With rev-vdW-DF2, we obtain for TiSiTe₂ in Pmm2 (under 3 GPa) a computed bandgap of 0.00 eV.
Calculations on BiSb3SeTe5 in Cm (+2.4% biaxial strain in the (100) plane, other dimensions held) with HSE06@PBE (remark: doubtful: the step to a band edge, which was taken from another method's bands, may not hold here) yield a computed bandgap of 0.00 eV.
Calculations on SrMgSe₂ in R3̄m (biaxially strained by -2.25% in the (0001) plane, cell otherwise fixed) with HSE06@PBE yield a computed bandgap of 3.12 eV.
With HSE06, we obtain for a sheet of SnPtSe4 a computed bandgap of 1.59 eV.
With PBEsol, we obtain for BaSrIn₄Bi₄ in P3̄m1 a computed bandgap of 0.00 eV.
With r2SCAN, we obtain for Ca₂TiSiO₆ in Fm3̄m (biaxial ε∥ = +4.5%, (001) plane) a computed bandgap of 2.55 eV.
Calculations on HfSi₃O₈ in R3m with HSE06 yield a computed bandgap of 6.08 eV.
With HSE06@PBE, we obtain for alpha-cristobalite silica (+1% uniaxial deformation along [110]) a computed bandgap of 7.30 eV. Experimentally, unstrained SiO2 (amorphous, fused silica) has a band gap of 8.9 eV.
Calculations on CoPt2Ni3Si6 in P4mm (-0.5% biaxial strain in the (001) plane) with PBEsol yield a computed bandgap of 0.00 eV.
With r2SCAN, we obtain for zincblende silver iodide a computed bandgap of 1.79 eV. In the lab, it shows a band gap of 2.8 eV (zincblende).
Calculations on orthorhombic nickel germanide (biaxial ε∥ = -2%, (010) plane) with PBE yield a computed bandgap of 0.00 eV.
With r2SCAN, we obtain for α-lithium aluminum oxide (-0.5% uniaxial deformation along [0001]) a computed bandgap of 7.48 eV.
With PBE, we obtain for Ta2NbCo9 in P4/mmm (at 15 GPa) a computed bandgap of 0.00 eV.
With HSE06@PBE, we obtain for alpha-sodium carbonate (biaxial ε∥ = +3%, (0001) plane) a computed bandgap of 4.94 eV.
With HSE06, we obtain for ScGa₃Al₂As₆ in P3m1 a computed bandgap of 1.53 eV.
With HSE06, we obtain for AlNbO₄ (aluminum niobate) in P4̄m2 (under 12 GPa) a computed bandgap of 3.83 eV.
With HSEsol, we obtain for Sb2STe2 in R3m (at 3 GPa) (remark: doubtful: the step to a band edge, which was taken from another method's bands, may not hold here) a computed bandgap of 0.34 eV.
Calculations on Hf3TiO8 in P2/m (at 3 GPa) with r2SCANh yield a computed bandgap of 3.61 eV.
With PBE, we obtain for HfZr2SiO8 in Pmmm (at 7.5 GPa) a computed bandgap of 1.63 eV.
Calculations on BaPbHf₂O₆ in P4/mmm (biaxial ε∥ = -2.4%, (001) plane) with HSE06@PBE yield a computed bandgap of 4.61 eV.
Calculations on SbTaO₄ in Cmmm with PBE yield a computed bandgap of 0.94 eV. In experiments on SbTaO4 (Pna21), the band gap is 3.7 eV (powder, diffuse reflectance).
With HSE06@PBE, we obtain for ordered Cd₀.₂₅Mg₀.₇₅O in P3m1 (under +1.8% shear between [0001] and [112̄0]) a computed bandgap of 2.57 eV.
Calculations on ordered MoSe₁.₇₅Te₀.₂₅ in Cm (+1% uniaxial deformation along [001]) with rev-vdW-DF2 yield a computed bandgap of 0.74 eV.
Calculations on CaH₁₂O₆Cl₂ in P321 with LDA yield a computed bandgap of 5.38 eV.